Computed values

| Crystal | Symmetry | System | Theory | Volume per atom [Å^3/atom] | lab value |
|---|---|---|---|---|---|
| orthorhombic Ca2SnO4 (dicalcium stannate) | Pbam, #55 | at 3 GPa | vdW-DF3-opt1 | 12.7 | Ca2SnO4 (Pbam) at ambient pressure: volume = 13.02 Å³/atom (diffraction) |